Crystal  Symmetry  System  experiment  Functional  Remark  Result
B1 AgCl  -  -  a = 5.55 Å (298 K)  DFT (PBE)  -  unit-cell parameter a 5.612 Å
Ce3Ga3Ge2O10S3  P-62c  -  -  PBE0  -  formation energy -2.31 eV/atom
BiO4I  #29  based on the r²SCAN-rVV10 crystal structure  optical gap 3.2 eV (powder, indirect, hydrothermal 24 h, 30 nm crystallites, diffuse reflectance Tauc plot)  G0W0@r²SCAN  -  theoretical energy band gap 3.91 eV
CdCl2-type CoCl2  R-3m  -  -  DFT (r2SCAN)  in its own antiferromagnetic order  net magnetization 0.00 μB per atom
L21 InTiNi2  -  -  -  r²SCANh  -  net magnetization 0.00 μB per atom
GdB6  #221  -  -  DFT-LDA  in its own antiferromagnetic order  net magnetization 0.00 μB per atom
La2O2Te  #139  -  a = 4.123, c = 13.096 Å (diffraction)  vdW-DF-cx  -  unit-cell parameter a 4.095 Å; c-axis length 12.919 Å
Pd2MnSn  Fm-3m  -  ordered moment 4.23 μB (for Mn, magnetic and neutron diffraction study)  PBE0  -  spin moment at the Mn site 4.43 μ_B
skutterudite RhAs3  -  -  a = 8.443 Å  vdW-DF-cx  -  unit-cell parameter a 8.476 Å
α-GaF3  -  structure relaxed at the r²SCAN level  band gap 9.8 eV  HLE17  -  theoretical energy band gap 6.42 eV
B20 CoSi  #198  -  -  r²SCAN+D4  -  volume 10.4 Å³/atom
SnMgSrSe4  #43  -  a = 21.76, b = 21.858, c = 13.406 Å (293 K, diffraction, on the paper's own axes)  r²SCAN+rVV10  -  unit-cell parameter a 21.787 Å; lattice parameter b 21.918 Å; c-axis length 13.425 Å